Simulation summary

DFT (PBEsol) run on γ-CuI (F-43m), -2.25% biaxial strain in the (111) plane, other dimensions held finished: ε_s = 7.5; vs observed: unstrained CuI (F-43m): static permittivity = 6.5
DFT (PBEsol) run on 4H-zinc sulphide, +1.6% equibiaxial strain in (0001) finished: ε_s = 9.2; vs observed: unstrained ZnS (cubic, F-43m): static permittivity = 8.2 (single crystal, free (constant stress))
r2SCAN meta-GGA run on MoP (P-6m2), -1% biaxial strain in the (0001) plane finished: volume per atom = 14.2 Å^3/atom; vs observed: unstrained MoP (P-6m2): volume = 14.35 Å³/atom (diffraction)
r2SCAN meta-GGA run on InAg3Se2 (Pmmm), on the lattice of InNa3Se2 (remark: doubtful: the k-mesh, or the interpolation on it, may be too coarse) finished: DOS near E_F (about ±0.2 eV) = 0.259 states/eV per atom
DFT (PBE) run on Au2I6LiSb (P4/m, #83) finished: crystallographic density D_x = 5.543 g/cm^3, average distance from each atom to its closest neighbor = 2.971 Å, lattice parameter a = 8.413 Å, lattice constant c = 5.436 Å, average distance from the Au site to its 4 nearest neighbors = 3.278 Å
DFT (PBE) run on WMn3Co4P4 (Pm) finished: magnetic moment = 0.84 μB per atom
PBE+U run on GdMgPb (Pnma, #62) finished: highest spin moment of any atom = 7.070 μB
rev-vdW-DF2 run on TaSSe (P-6m2) finished: lowest ω_opt(Γ) (< 0 if imaginary) = 11.25 cm-1
DFT (PBEsol) run on BaSrZrGeO6 (F-43m), on the lattice of BaSrZrSnO6 (remark: doubtful) finished: direction-averaged hole mass m_h (harmonic mean) = 1.222 m_0
DFT (PBEsol) run on alpha-lithium aluminum oxide, +1.2% equibiaxial strain in (0001) finished: ε_s = 12.0
DFT (PBEsol) run on CoFe2Ni (P4mm, #99), +4.5% [110] uniaxial strain finished: mean transverse normal strain = -1.038 %
DFT (PBEsol) run on CdMg2S4Zn (C2/m, #12) finished: arithmetic mean of the Voigt and Reuss shear moduli = 44.24 GPa, E_VRH = 112.8 GPa, isotropic Poisson ratio (VRH) = 0.275, aggregate compressional wave velocity V_P = 5.848 km/s, polycrystalline shear wave velocity = 3.256 km/s
DFT (PBEsol) run on Mn2OS (P-6m2, #187), at 10 GPa finished: volume per atom = 10.1 Å^3/atom
DFT (PBE) run on Ga10La2Mn (I4/mmm, #139) finished: volume per atom = 19.9 Å^3/atom
MACE-MPA-0 (machine-learned potential) run on aluminium tantalate (I-4m2, #119) finished: arithmetic mean of the Voigt and Reuss shear moduli = 72.39 GPa, E_VRH = 190.9 GPa, C11 = 354.9 GPa, C12 = 122.3 GPa, C13 = 126.9 GPa, C33 = 190.3 GPa
DFT (PBEsol) run on Si2VZr (Pmmm, #47), cell parameters taken from TiVSi2 finished: DOS near E_F (about ±0.2 eV) = 0.653 states/eV per atom, mean magnitude of the group velocity on the Fermi surface = 4.065 10⁵ m/s